A freestanding sheet of antimony(III) iodide (-1.6% biaxial strain in its plane) was studied in r2SCAN meta-GGA (remark: without LO-TO splitting), where its ω_max(Γ) equals 183 cm⁻¹.

Within DFT-LDA, HfReS₂Se₂ in P6̄m2 (+1.2% biaxial strain in the (0001) plane) is found to have a density of states within about 0.2 eV of the Fermi energy of 0.428 states/eV per atom.

CuMnO₂F₂ in P2₁/c was studied in r2SCAN meta-GGA, where its magnetic moment equals 0.7 μB per atom.

In the lab, Mo2S3Se (alloy, P63/mmc) shows an optical gap of 1.79 eV (1 layer, photoluminescence). Within HSE06@PBE, Mo₂S₃Se in P3̄m1 (+2% biaxial strain in the (0001) plane) is found to have a calculated energy gap of 1.0 eV.